First-principles data

N12 gives hexagonal WSi2 (P6222) a mean atomic volume of 13.4 Å3/atom. Experimentally, WSi2 (I4/mmm) has a volume of 13.48 Å³/atom (diffraction). HSE06 gives BaZnAlSi2 (I-4m2) (remark: doubtful: it includes the strain energy of another functional's geometry) a formation energy per atom of -0.27 eV per atom. PBEsol+DMFT gives rhombohedral InCrO2 (R-3m) ((11-20)-plane biaxial strain: +0.5%) a largest persistent d-electron local moment in the paramagnet of 2.927 μB and a highest instantaneous on-site magnetic moment of the d electrons of 3.070 μB. MS2 gives tetragonal LuPd2Ge2 (I4/mmm) (remark: doubtful: it includes the strain energy of another functional's geometry) a formation energy per atom of -0.77 eV per atom. HISS predicts that CsBrCl2 (R-3m) has a CBM effective mass of 0.87 m0. HSE06 gives monoclinic Hf2TiZrN4 (P2/m) (same cell size and shape as Hf2TiNbN4) a density of states within about 0.2 eV of the Fermi energy of 0.308 states/eV per atom. r²SCAN+rVV10+SOC gives ZnPS3 (C2/m) a mean atomic volume of 19.8 Å3/atom. PET-OMAD-S+D3(BJ) (machine-learned potential) gives BeZnS2 (Pmc21) (remark: without LO-TO splitting) a maximum zone-center phonon frequency (no LO-TO splitting) of 600 cm⁻¹. PBEsol+SOC predicts that tetragonal CaFeRuGe2 (I-4m2) has a computed Eg of 0.00 eV. r²SCAN+D4 predicts that monoclinic CsCdHgGaSe4 (C2) has a mean high-frequency relative permittivity of 5.491 and a long-wavelength refractive index n∞ averaged over polarisation directions of 2.343. r2SCAN gives tetragonal BiVO4 (I41/a) (same cell size and shape as YVO4) a computed smallest direct gap of 2.216 eV. SCAN+rVV10 predicts that monoclinic Ca2Nb2O7 (C2/m) has a CBM effective mass of 2.59 m0. mBJ gives monoclinic As3PTe6 (Cm) (remark: doubtful) a reciprocal of the direction-averaged inverse hole effective mass of 0.178 m0. HSE06 gives cubic TiIr2Al (Fm-3m) (same cell size and shape as TiCo2Al) a density of states within about 0.2 eV of the Fermi energy of 0.694 states/eV per atom and a ⟨vF⟩ of 3.945 10⁵ m/s. AM05 predicts that T′-La2CuO4 (I4/mmm) has a computed Eg of 0.00 eV. r²SCAN+SOC predicts that cubic ZrFe2Ga (Fm-3m) has a magnetic moment per atom of 1.17 μB per atom. LAK gives Ti4CN3 (Pmmm) (on the lattice of Hf4CN3) a density of states within about 0.2 eV of the Fermi energy of 0.511 states/eV per atom. r2SCAN predicts that rhombohedral Sn2GeSi2 (R-3m) (+1.6% biaxial strain parallel to (0001), zero out-of-plane strain) has a density of states within about 0.2 eV of the Fermi energy of 0.073 states/eV per atom, an E(ε) − E(0) of 5.794 meV atom⁻¹ and an average in-plane normal stress (+ tensile, − compressive) of 2.200 GPa. LDA gives tetragonal ScPt2Si2 (I4/mmm) a density of states within about 0.2 eV of the Fermi energy of 0.622 states/eV per atom. PET-OMat-S (machine-learned potential) gives In2AlN2P (P3m1) (remark: without LO-TO splitting) a maximum zone-center phonon frequency (no LO-TO splitting) of 706 cm⁻¹. PBEsol+D3(BJ) gives rhombohedral In3Ga2AsSb4 (R3m) a density of states within about 0.2 eV of the Fermi energy of 0.037 states/eV per atom. PBEsol gives BaSrLaRuO6 (R3) (+3% uniaxial strain along [11-20], other dimensions held) (remark: not the ground state) a lowest zone-centre optic mode frequency (negative when imaginary) of 90.06 cm⁻¹. PET-OMat-S (machine-learned potential) gives Sc2S (P4/nmm) (+0.75% biaxial strain in the (100) plane) a mean atomic volume of 21.0 Å3/atom. LDA predicts that monoclinic YScS2 (Cm) has a density of states within about 0.4 eV of the Fermi energy of 0.377 states/eV per atom. PBEsol gives TiNbAlC (P-6m2) a density of states within about 0.2 eV of the Fermi energy of 0.351 states/eV per atom, an arithmetic mean of the Voigt and Reuss shear moduli of 120.6 GPa, a Hill Young's modulus EH of 292.4 GPa, a C11 of 332.1 GPa, a C12 of 94.29 GPa and a C13 of 95.60 GPa. MACE-MPA-0 (machine-learned potential) gives tetragonal LaIrSiO (P4/nmm) an arithmetic mean of the Voigt and Reuss shear moduli of 44.97 GPa, a Hill Young's modulus EH of 122.6 GPa, a C11 of 192.2 GPa, a C12 of 102.4 GPa, a C13 of 128.7 GPa and a C33 of 279.6 GPa. HSE06 gives MoWSi4 (Cmmm) a θD^el of 698.9 K. LAK predicts that Li3VTe4 (P-43m) has a CBM effective mass of 1.93 m0. PET-OMat-S (machine-learned potential) gives Mg3CuAl3Si2 (P-62m) an arithmetic mean of the Voigt and Reuss shear moduli of 40.80 GPa, a Hill Young's modulus EH of 103.4 GPa, a C11 of 135.8 GPa, a C12 of 54.85 GPa, a C13 of 41.74 GPa and a C33 of 121.8 GPa. PBEsol gives tetragonal CoNi3Ga4Ge4 (I-42m) a lowest zone-centre optic mode frequency (negative when imaginary) of 98.64 cm⁻¹. r2SCAN predicts that orthorhombic Cd5Se3Te2 (Imm2) ((010)-plane biaxial strain: +1.6%) (remark: without LO-TO splitting) has a maximum zone-center phonon frequency (no LO-TO splitting) of 185 cm⁻¹. PBEsol predicts that monoclinic MnTe5 (P2/m) has a magnetic moment per atom of 0.00 μB per atom.